HfTaIr2 (Pm) was studied in HSE06, where its volume equals 17.0 Å³ per atom.

ZnS (#186) (+3% (0001) biaxial strain, out-of-plane dimension fixed) was studied in r2SCAN, where its mean distance to the nearest neighbour equals 2.362 Å, its shortest distance from Zn to its first shell of neighbours equals 2.361 Å and its longest distance from Zn to its first shell of neighbours equals 2.389 Å.

Cs2AgBiBr6 double perovskite (1 GPa) was studied in PBEsol, where its mean electron mass equals 0.28 electron masses.

Within PET-MAD-S 1.6 (machine-learned potential), CsRbCd2P2 (#99) is found to have an energy of formation of -0.48 eV per atom.

Within PET-OMAD-S (machine-learned potential), SrPdSb (P-6m2) is found to have a lowest optical phonon at the zone centre (negative if imaginary) of 71.91 cm⁻¹.

NaHHfF6 (#1) was studied in HSE06, where its bulk modulus equals 12 GPa.

HfPb2 (#129) was studied in PBEsol, where its calculated band gap equals 0.00 eV.

Within HSE06, InCl (#194) (remark: without LO-TO splitting) is found to have a top optical phonon of 77 cm⁻¹.

SrInAlGe2 (#156) was studied in WC, where its volume equals 24.6 Å³ per atom.

Y6In3PN2 (#12) was studied in PET-OMat-S (machine-learned potential), where its shear modulus (Hill average) equals 43.92 GPa, its Young's modulus (Hill average) equals 109.1 GPa, its Poisson's ratio (Hill average) equals 0.242, its longitudinal speed of sound in a polycrystal equals 4.777 km/s, its transverse speed of sound in a polycrystal equals 2.787 km/s and its elastic Debye temperature equals 323.9 K.

Within r2SCAN, In4Al2NSbAs4 (#6) (uniaxial [100] strain of +1.5%) is found to have an energy relative to the unstrained cell of 1.501 meV/atom and a uniaxial stress, positive in tension of 1.299 GPa.

ZrTiZnIn (#99) was studied in r2SCAN, where its density of states within about 0.2 eV of the Fermi level equals 0.925 states/eV per atom, its mean Fermi velocity equals 2.521 10⁵ m/s, its Drude plasma energy (mean over directions) equals 3.454 eV, its Drude plasma energy (in the basal plane) equals 3.925 eV, its Drude plasma energy (along c) equals 2.231 eV and its resistivity times mean free path, ρλ (mean over directions) equals 13.69 10⁻¹⁶ Ω m².

Within rSCAN, MgTe (#216) is found to have a volume of 33.7 Å³ per atom. When MgTe (P63mc) is measured, the volume is 33.00 Å³/atom (diffraction).

Within r2SCAN, Al2CS (#122) is found to have an elastic constant C33 of 183.6 GPa, an elastic constant C44 of 104.9 GPa, a Poisson's ratio (Hill average) of 0.244, a longitudinal speed of sound in a polycrystal of 9.099 km/s, a transverse speed of sound in a polycrystal of 5.296 km/s and an elastic Debye temperature of 706.6 K.

Mg2Y (#191) was studied in OFR2, where its energy of formation equals -0.08 eV per atom. In experiments on Mg2Y (P63/mmc), the formation enthalpy is -42.61 kJ/mol, or -0.1472 eV/atom (calorimetry).

InGaAl2N4 (#8) was studied in HSE06, where its calculated smallest direct gap equals 2.945 eV.

Within r2SCAN, ScInN2 (#166) (9 GPa) is found to have a lattice constant a of 3.222 Å, a lattice constant c of 15.46 Å, a density of 6.731 g/cm³, a mean distance to the nearest neighbour of 2.247 Å, a shortest distance from N to its first shell of neighbours of 2.231 Å and a longest distance from N to its first shell of neighbours of 2.296 Å.

Cd5SSe3Te (#160) (4 GPa) was studied in r2SCAN (remark: without LO-TO splitting), where its top optical phonon equals 298 cm⁻¹.

Within r2SCAN, α-SrSiO3 (biaxially strained by +1.6% in the (100) plane) is found to have an energy relative to the unstrained cell of 3.693 meV/atom and a mean in-plane stress, positive in tension of 2.423 GPa.

SrZn3Ga (#107) was studied in LDA (remark: doubtful: it includes the strain energy of another functional's geometry), where its energy of formation equals -0.30 eV per atom.

Cu3AsSe2S2 (#35) was studied in HSE12, where its density of states within about 0.4 eV of the Fermi level equals 0.137 states/eV per atom and its energy of mixing from Cu3AsS4 and Cu3AsSe4 in the P-43m structure equals 7.039 meV/atom.

Ba2As (#139) was studied in HSE06 (remark: without LO-TO splitting), where its top optical phonon equals 137 cm⁻¹.

BeZnSn2N4 (#82) (in the BeZnGe2N4 lattice) was studied in r2SCAN, where its calculated smallest direct gap equals 1.398 eV.

AuGaSn (F-43m) (on the lattice of NiGaSn) was studied in r2SCAN, where its mean distance to the nearest neighbour equals 2.559 Å and its mean distance from the Au site to its 8 nearest neighbours equals 2.559 Å.